Calculated properties

At the hybrid DFT (HSE06) level, Zr3As in Pm-3n shows a volume of 20.1 Å^3/atom.

In the lab, unstrained RuAl (Pm-3m) shows a volume of 13.39 Å³/atom (diffraction). At the DFT (r2SCAN) level, B2 ruthenium monoaluminide (-3% uniaxial deformation along [111]) shows a volume of 13.1 Å^3/atom.